- La4N2O3 (space group Pnnm): DFT (PBE) mean atomic volume 17.7 Å^3/atom
- cubic gallium mononitride: PET-OMat-S (machine-learned potential) mean atomic volume 11.8 Å^3/atom [measured: GaN (P63mc): volume = 11.52 Å³/atom (diffraction)]
- molybdenum: r2SCAN meta-GGA mean atomic volume 15.7 Å^3/atom [measured: volume = 15.58 Å³/atom (diffraction)]
- ordered Cd0.5Mg0.5S0.5Te0.5 (space group P3m1): DFT (PBEsol) mean atomic volume 28.4 Å^3/atom
- PdPtSbSn (space group P3m1): DFT (PBEsol) D_calc 11.20 g cm⁻³, avg. NN distance rNN 2.735 Å, a 4.108 Å, cell parameter along the c axis 5.499 Å, Sn-site bond length averaged over the 6 nearest neighbours 2.743 Å
- ordered Ta0.5Nb0.5I4 (space group P422): DFT-LDA (remark: doubtful: it includes the strain energy of another functional's geometry) E_f -0.76 eV per atom
- FeB-type titanium monosilicide (space group Pnma): DFT (PBEsol) DOS within ~0.2 eV of EF 0.886 states/eV per atom
- SrNbAsS6 (space group P312): DFT-LDA D_calc 3.622 g cm⁻³, avg. NN distance rNN 2.437 Å, a 6.287 Å, cell parameter along the c axis 5.999 Å, As-site bond length averaged over the 6 nearest neighbours 2.368 Å
- ordered Ga0.75Al0.25P (space group P-4m2): PET-OMAD-S (machine-learned potential) lowest q = 0 optical phonon frequency ν_opt (minus sign if imaginary) 81.67 cm⁻¹
- hP12-tungsten diboride, +0.5% biaxial strain in the (10-10) plane: DFT (PBE) DOS within ~0.4 eV of EF 0.287 states/eV per atom, E_strained − E_unstrained 1.025 meV per atom, avg. in-plane stress (+ = tension) 3.611 GPa
- ZrNbTi2O8 (space group C222): PET-OMat-S (machine-learned potential) lowest q = 0 optical phonon frequency ν_opt (minus sign if imaginary) 92.27 cm⁻¹
- titanium(IV) oxide (space group P3221): PET-OMAD-S (machine-learned potential) lowest q = 0 optical phonon frequency ν_opt (minus sign if imaginary) 32.38 cm⁻¹
- SiSI2 (space group C2/m): rVV10 a 14.93 Å, cell parameter along the b axis 3.642 Å, cell parameter along the c axis 11.02 Å, D_calc 4.020 g cm⁻³, avg. NN distance rNN 2.439 Å, conventional unit cell angle β 120.0 °
- K2OsH5Br (space group I4mm): RPBE (remark: not the ground state) E_f -0.28 eV per atom
- tungsten(VI) sulfide (space group P21/c): r²SCAN0 theoretical minimum direct band gap 2.365 eV
- BaMoS4 (space group I41/a): DFT (PBEsol) theoretical energy gap 0.96 eV
- Cu3AuCl4 (space group I4/mmm): DFT-LDA (remark: doubtful) DOS within ~0.2 eV of EF 0.203 states/eV per atom
- Ag5FI4 (space group I4/mmm): GFN1-xTB (tight binding) elastic constant C11 61.65 GPa, elastic constant C12 45.28 GPa, elastic constant C13 32.25 GPa, elastic constant C33 81.79 GPa, elastic constant C44 -2.56 GPa
- Sc2GaAl3N6 (space group P-1): DFT (PBE) hole effective mass mh* harmonically averaged over directions 0.367 m_0, ΔE relative to the C2/m ordered structure (57% unlike pairs) -25.36 meV per atom
- NbMnB2 (space group Amm2), no spin: PW91 DOS within ~0.4 eV of EF 0.866 states/eV per atom
- B12PbGe (space group P4/mmm): DFT (PBE) E_f 0.22 eV per atom
- B2 CoFe (space group Pm-3m): RPBE mean atomic volume 11.9 Å^3/atom [measured: volume = 11.66 Å³/atom (diffraction)]
- Fe2PdNi (space group P4/mmm): r2SCAN meta-GGA net spin moment 1.79 Bohr magnetons per atom
- Zn3S2Te (space group P3m1): DFT (PBE) elastic constant C33 112.4 GPa, elastic constant C44 23.83 GPa, isotropic Poisson ratio (VRH) 0.288, vL (polycrystal) 4.505 km/s, polycrystalline shear wave velocity 2.456 km/s, Debye temperature ΘD from the average sound velocity 286.3 K